DFT results

Q: What does PBEsol give for GaAlNAs in P3m1?
A: The cell parameter a is 3.519 Å, the lattice parameter c is 5.987 Å, the theoretical density is 4.802 g/cc, the mean nearest-neighbour (NN) spacing is 2.084 Å and the minimum distance between any two atoms is 1.971 Å.

Q: What does PBEsol give for the rubidium silver hafnium telluride RbAgHfTe3 in P21/m?
A: The cell parameter a is 9.032 Å, the b lattice parameter is 4.166 Å, the lattice parameter c is 10.80 Å, the theoretical density is 6.677 g/cc, the mean nearest-neighbour (NN) spacing is 2.933 Å and the conventional unit cell angle β is 112.5 °.
Experiment gives it a = 8.953, b = 4.196, c = 10.817 Å (diffraction structure determination, on the paper's own axes).